DFT results

Ti2CrTc3 (Cmmm) / r2SCAN meta-GGA / cell volume per atom 14 Å³ per atom
cubic Laves phase LaIr2 / r2SCAN meta-GGA / cell volume per atom 19 Å³ per atom [experimental value: volume = 18.92 Å³/atom (diffraction)]
Sr2Hf3Zn7 (#164) / r²SCAN+rVV10 / cell volume per atom 22 Å³ per atom
BaY2GeO3N2 (Fmmm) / PBE0 / cell volume per atom 14 Å³ per atom